Calculated properties

1. Ti2N2F (space group C2/c): r²SCAN density 4.32 g/cm³, energy above competing phases 195 meV/atom, cohesive energy 6.10 eV/atom, states at Fermi level 0.48 per eV per atom
2. monoclinic Cs3In10Sb7 (space group Cc, monoclinic): r²SCAN+rVV10 volume 35.1 Å³/atom
3. trigonal WSeS (space group P-3m1, trigonal), carriers: holes: a thermal average over PBEsol's bands (fitted to HSE06's) holes' conductivity mass on HSE06's bands 0.652 mₑ
4. hexagonal Nb2SnB (space group P6_3/mmc, hexagonal): GGA-PBEsol density 8.16 g/cm³, energy above competing phases 35 meV/atom, states at Fermi level 0.51 per eV per atom
5. orthorhombic TaNb5InSb (space group Cmmm, orthorhombic): r²SCAN density 9.86 g/cm³, energy above competing phases 40 meV/atom, cohesive energy 5.81 eV/atom, states at Fermi level 1.28 per eV per atom
6. SnTe3O8 (space group Ia-3): r²SCAN volume 14.9 Å³/atom [measured: volume 14.42 Å³/atom (diffraction)]
7. LiFeInWO6 (space group P1): r²SCAN+U largest atomic moment 3.38 μB, magnetisation 0.00 T, lead of parallel spins over the best other order -4 meV per magnetic atom
8. tetragonal HfTa2Sn (space group P4_2/mmc, tetragonal): r²SCAN density 14.10 g/cm³, energy above competing phases 150 meV/atom, cohesive energy 6.47 eV/atom, states at Fermi level 1.28 per eV per atom
9. monoclinic Mn7Ti2O18 (space group C2/m, monoclinic): r²SCAN+U shear modulus 81 GPa, Young's modulus 211 GPa
10. orthorhombic Sc2SeS2 (space group Immm, orthorhombic): r²SCAN+rVV10 formation energy -2.12 eV/atom
11. Co5Pt (space group R-3m): r²SCAN volume 11.6 Å³/atom
12. cubic Co3Ga3O8 (space group P4_332, cubic), (110)-oriented surface: r²SCAN ionization potential 5.27 eV
13. Gd2MnAl3 (space group R-3m): r²SCAN largest atomic moment 7.40 μB, magnetisation 1.12 T, size of the spin polarisation at Fermi level 23 %, lead of parallel spins over the best other order -64 meV per magnetic atom
14. orthorhombic MgAu2O4 (space group C222_1, orthorhombic), (131)-oriented surface: r²SCAN (remark: may be polar) surface energy 1.42 J/m2
15. tetragonal ordered Sn0.25Ge0.25Si0.5 (space group I-42d, tetragonal), temperature: 300: Boltzmann equation in r²SCAN mean lattice thermal conductivity in r2SCAN at 300 K 55.0 W/(m K), lattice thermal conductivity in its worst direction at 300 K by the Boltzmann equation in r2SCAN 50.64 W/(m K), ratio of the best direction's lattice thermal conductivity to the worst's at 300 K by the Boltzmann equation in r2SCAN 1.13, mean width of the phonons, as a share of their frequency, at 300 K by the Boltzmann equation in r2SCAN 0.19 %, share of the lattice thermal conductivity that is tunnelling between modes at 300 K by the Boltzmann equation in r2SCAN 0.33 %
16. monoclinic Ca5Sm2Rh (space group C2/m, monoclinic), (201)-oriented surface: r²SCAN work function 2.78 eV
17. orthorhombic LiMg4Pd4GeSb3 (space group Pmm2, orthorhombic): r²SCAN+rVV10 shear modulus 34 GPa, Young's modulus 88 GPa
18. orthorhombic CaRh2O4 (space group Pnma, orthorhombic): r²SCAN density 6.79 g/cm³, energy above competing phases -45 meV/atom, cohesive energy 5.12 eV/atom
19. monoclinic CrVO2(OH)2 (space group Pm, monoclinic): r²SCAN+rVV10 volume 8.8 Å³/atom
20. In2S3 (space group P3112), temperature: 300, bands: hse06, carriers: electrons, doping: 19: perturbation theory (r²SCAN) electronic permittivity, as AMSET was given it 7.2
21. orthorhombic GaO (space group Imm2, orthorhombic): r²SCAN density 4.65 g/cm³, energy above competing phases 37 meV/atom, cohesive energy 4.57 eV/atom
22. tetragonal Sc4GaGe3O4 (space group P-4m2, tetragonal), (203)-oriented surface: r²SCAN surface energy 1.00 J/m2
23. tetragonal ZnSb2 (space group I4_1/amd, tetragonal): r²SCAN formation energy -0.08 eV/atom
24. monoclinic Ga3Ge2As2 (space group Cm, monoclinic): GGA-PBEsol calculated band gap 0.00 eV